MgNiGa [I4mm, no. 107]; PBEsol+SOC; density of states within about 0.2 eV of the Fermi level: 0.379 states/eV per atom
VAg [P4/nmm, no. 129], 16 GPa; r²SCAN (remark: without LO-TO splitting); highest zone-center phonon: 299 cm⁻¹
Hg<sub>3</sub>STe<sub>2</sub> [Imm2, no. 44]; GGA-PBEsol; shear modulus (Hill average): 14.35 GPa; Young's modulus (Hill average): 39.04 GPa; Poisson's ratio (Hill average): 0.360; longitudinal speed of sound in a polycrystal: 2.885 km/s; transverse speed of sound in a polycrystal: 1.349 km/s; elastic Debye temperature: 143.6 K
ordered LiBa<sub>0.5</sub>Ca<sub>0.5</sub>As [P-3m1, no. 164]; optB88-vdW; elastic Debye temperature: 332.6 K
ordered Hf<sub>1.5</sub>Ti<sub>0.5</sub>CN [P4/mmm, no. 123]; PET-OMat-S (machine-learned potential); bulk modulus: 246 GPa
1T-HfS<sub>2</sub> [P-3m1, no. 164], under uniaxial strain of -1.5% in the [11-20] direction; HSE06+D3(BJ); calculated smallest direct gap: 2.728 eV
CsCaSb [P4/nmm, no. 129]; GGA-PBEsol; lowest optical phonon at the zone centre (negative if imaginary): 44.78 cm⁻¹; mean electronic relative permittivity: 6.410; mean lattice thermal conductivity at 300 K: 1.285 W/(m K); lattice thermal conductivity across the c axis at 300 K: 1.558 W/(m K); lattice thermal conductivity along the c axis at 300 K: 0.737 W/(m K); mean lattice thermal conductivity at 300 K with a single isotope of each element: 1.300 W/(m K)
ScTiS [P4/nmm, no. 129]; SevenNet-0 (machine-learned potential); volume: 17.9 Å³ per atom
ordered CdSe<sub>0.25</sub>Te<sub>0.75</sub> [Pm, no. 6], -1.5% (001) biaxial strain; HSE; lowest optical phonon at the zone centre (negative if imaginary): 28.76 cm⁻¹
9R-ZnS [R3m, no. 160]; r2SCAN0; calculated band gap: 4.46 eV; vs experiment: ZnS (zincblende, F-43m): band gap 3.54 eV (300 K, direct)
Zr<sub>3</sub>Ru [Immm, no. 71]; PET-MAD-S 1.6 (machine-learned potential); bulk modulus: 104 GPa
KLiTlSb [R3m, no. 160]; r²SCAN; mean lattice thermal conductivity at 300 K: 0.638 W/(m K); lattice thermal conductivity across the c axis at 300 K: 0.778 W/(m K); lattice thermal conductivity along the c axis at 300 K: 0.360 W/(m K); mean lattice thermal conductivity at 300 K with a single isotope of each element: 0.644 W/(m K)
Cu<sub>3</sub>InSnSe<sub>2</sub> [R-3m, no. 166]; HSE; formation energy: -0.11 eV per atom
Li<sub>4</sub>NCl [R-3m, no. 166], +1% (0001) biaxial strain; GGA-PBEsol; lattice constant a: 3.648 Å; lattice constant c: 19.54 Å; density: 1.708 g/cm³; mean distance to the nearest neighbour: 2.074 Å; shortest distance from N to its first shell of neighbours: 1.899 Å; longest distance from N to its first shell of neighbours: 2.119 Å; vs experiment: unstrained Li4NCl (R-3m): a = 3.662, c = 19.772 Å (powder)
TiRhNi<sub>2</sub> [I4/mmm, no. 139]; GGA-PBEsol; lowest optical phonon at the zone centre (negative if imaginary): 172.6 cm⁻¹
rhombohedral As<sub>2</sub>Te<sub>3</sub>, under uniaxial strain of -1.5% in the [0001] direction; r2SCAN+D3(BJ); energy relative to the unstrained cell: 0.553 meV/atom; uniaxial stress, positive in tension: -0.429 GPa
KSr2NSe [P4/mmm]; LMBJ (remark: doubtful: the gap is so narrow that the bands may be inverted); hole mass (harmonic mean over directions): 0.570 m_e
Mg3HfPd4 [P4/mmm]; HSEsol; calculated band gap: 0.00 eV
WSTe [R3m, no. 160], -0.5% (0001) biaxial strain; HSE06+D3(BJ); calculated smallest direct gap: 2.059 eV
W<sub>3</sub>N<sub>2</sub> [R-3m, no. 166]; GGA-PBEsol; formation energy: -0.36 eV per atom
triclinic CuWO4 [P-1]; HISS (remark: not the ground state); calculated band gap: 3.88 eV; vs experiment: band gap 2.25 eV
V<sub>5</sub>Fe [Cmmm, no. 65]; WC; density of states within about 0.2 eV of the Fermi level: 0.978 states/eV per atom
TiP<sub>4</sub> [C2/m, no. 12], in the unit cell of VP<sub>4</sub>; GGA-PBEsol; density of states within about 0.2 eV of the Fermi level: 0.397 states/eV per atom; Drude plasma energy (mean over directions): 4.162 eV; resistivity times mean free path, ρλ (mean over directions): 15.62 10⁻¹⁶ Ω m²
CsRbTl2Hg2S4 [P2]; GGA-PBEsol; calculated smallest direct gap: 1.367 eV